Simulation summary

| crystal | symmetry | system | functional | calculated band gap [eV] | expt. |
|---|---|---|---|---|---|
| CdI2-type hafnium diselenide | - | (0001) biaxial strain, ε∥ = -3.6%, ε⊥ = 0 | LDA (VWN) | 0.00 | unstrained HfSe2 (1T octahedral layered, P-3m1): band gap = 1.13 eV |
| rhombohedral CaBi₂ZrO₆ | R3, #146 | at p = 1.5 GPa | HSE06 | 4.30 | - |
| trigonal BeS (beryllium sulfide) | P3̄m1, #164 | (0001) biaxial strain, ε = -1% | DD-PBE0 | 5.23 | unstrained BeS (F-43m): band gap = 5.5 eV |
| cubic Mg₃HgTe₄ | P4̄3m, #215 | - | SCAN0 | 2.67 | - |
| TaW2Ti2 | I4/mmm | - | HSE06 | 0.00 | - |
| tetragonal BeO (beryllium oxide) | P4₂/mnm, #136 | - | HISS | 10.31 | BeO (wurtzite, P63mc): band gap = 10.6 eV |
| monoclinic ZrSnO₄ | C2/m, #12 | - | GLLB-SC | 6.32 | - |
| zinc-blende magnesium telluride | - | - | r2SCAN0 | 4.30 | band gap = 3.6 eV |
| cubic ScNi₂Pb | Fm3̄m, #225 | - | HSE06 | 0.00 | - |
| BaRh3B2 | P6/mmm | +1% biaxial strain in the (0001) plane | HSE06 | 0.00 | - |
| cubic TaNb | Fd3̄m, #227 | - | GW (G₀W₀@PBE) | 0.00 | - |
| tetragonal Ga₄P₂AsSb | P4̄m2, #115 | same cell size and shape as In₄P₂AsSb | sX-LDA | 0.00 | - |
| tetragonal CuSc₄AlTe₈ | P4̄2m, #111 | - | r2SCAN | 1.23 | - |
| tetragonal Cd₂SnSiSb₄ | I4̄2m, #121 | - | r2SCAN+SOC | 0.00 | - |
| orthorhombic MgCu₂SiS₄ | Pmn2₁, #31 | (001) biaxial strain, ε = +1% | PBEsol | 1.67 | unstrained MgCu2SiS4 (Pmn21): band gap = 3.2 eV (powder, UV/Vis/NIR diffuse reflectance) |
| rhombohedral NaRb₂TlI₆ | R3̄, #148 | - | DD-PBE0 | 1.67 | - |
| trigonal InPbS₃ | P3̄1m, #162 | - | LDA | 0.00 | - |
| Mg3ZnO4 | P4/nmm | -2.25% biaxial strain in the (001) plane | DD-RSH-CAM | 6.43 | - |
| RbScTe2 | P63/mmc | +0.8% biaxial strain in the (0001) plane | DD-PBE0 | 1.77 | - |
| tetragonal SrAg₂GaS₄ | I4̄2m, #121 | - | LDA (VWN) | 0.00 | - |
| tetragonal Rb₂CdF₂I₂ | I4/mmm, #139 | (001) biaxial strain, ε = -1.5% | PBEsol+D3(BJ) | 2.37 | - |
| rhombohedral Pt₄Si₃Ge | R3m, #160 | - | MS-PBEl | 0.00 | - |
| tetragonal RbLiSe | P4/nmm, #129 | same cell size and shape as KLiSe | HSE06@PBE | 3.73 | - |
| L12 Co₃Al | - | - | LDA | 0.00 | - |